1. MgTiO3 (R-3), R-3 order with 62% unlike pairs: r2SCAN configurational energy relative to the ordered R-3 structure containing 25% unlike pairs 86.39 meV per atom
2. Mn4FeIr3 (I4/mmm, No. 139): PBEsol density ρ 13.81 g/cm3, ⟨dNN⟩ 2.536 Å, lattice parameter a 4.149 Å, c 11.91 Å, average of the 14 shortest interatomic distances from the Mn site 2.723 Å
3. Sr2Pd2Ag (P4/mbm): PET-OMAD-S (machine-learned potential) (remark: without LO-TO splitting) highest optical phonon frequency at Γ 166 1/cm
4. Cs4CdZnGe2 (C2/m), -1.5% biaxial strain in the (001) plane: r²SCANh calculated bandgap energy 1.03 eV
5. Ag2GeSSe2 (Cmc21), +2.4% biaxial strain in the (001) plane: HSE06 lattice parameter a 12.75 Å, cell parameter along the b axis 7.419 Å, c 6.435 Å, density ρ 5.219 g/cm3, ⟨dNN⟩ 2.425 Å, shortest Ag–neighbor distance in the first coordination shell 2.651 Å
6. Mg2GeO4 (I4/mmm), at 16 GPa: PBEsol calculated bandgap energy 3.14 eV [measured: Mg2GeO4 (spinel, Fd-3m): optical gap = 5.1 eV (film, spectroscopic ellipsometry)]
7. ZrPd2Co (P4/mmm, No. 123): MS2 near-Fermi-level density of states (DOS, window half-width ≈ 0.2 eV) 0.371 states/eV per atom, avg. Fermi velocity vF 3.505 10⁵ m/s, spin polarization ratio near the Fermi energy -85.32 %, highest spin moment of any atom 1.258 μ_B
8. CaCoNiGe2 (I-4m2), -1% biaxial strain in the (001) plane: PBEsol+DMFT largest long-lived d-shell local moment in the paramagnetic state 0.332 μ_B, max. instantaneous d moment 1.416 μ_B, m*/m_band 1.415
9. YCo5 (P6/mmm, No. 191), uniaxial [11-20] strain of +2%: SevenNet-0 (machine-learned potential) atomic volume 13.9 Å^3/atom [measured: unstrained YCo5 (P6/mmm): volume = 14.02 Å³/atom (diffraction)]
10. BaSr2S3 (C2/m): PBEsol+SOC hole effective mass mh* harmonically averaged over directions 0.534 m_0, total-energy difference E − E(ordered Immm) -3.378 meV per atom
11. Zr2Cu3AgSn4 (C222, No. 21): HSE12s near-Fermi-level density of states (DOS, window half-width ≈ 0.2 eV) 0.313 states/eV per atom
12. LaBaO2Br (I4mm, No. 107): SevenNet-l3i5+D3(BJ) (machine-learned potential) atomic volume 24.2 Å^3/atom
13. Al2Ga3N3As2 (C2, No. 5): PBEsol (remark: doubtful) hole effective mass mh* harmonically averaged over directions 1.278 m_0
14. rhodochrosite (MnCO3), uniaxial [0001] strain of -1%: PBEsol atomic volume 10.0 Å^3/atom [measured: unstrained MnCO3 (R-3c): volume = 10.28 Å³/atom (diffraction)]
15. 3R-MoS2: HSE06+D3 (remark: doubtful) CBM effective mass 0.60 m_0 [measured: MoS2 (P63/mmc): electron mass = 0.85 m_e (approximate, electron-doped surface layer, density of order 1e13 cm-2, ARPES)]
16. Cd3Al2O6 (R3m, No. 160): vdW-DF-cx near-Fermi-level density of states (DOS, window half-width ≈ 0.4 eV) 0.189 states/eV per atom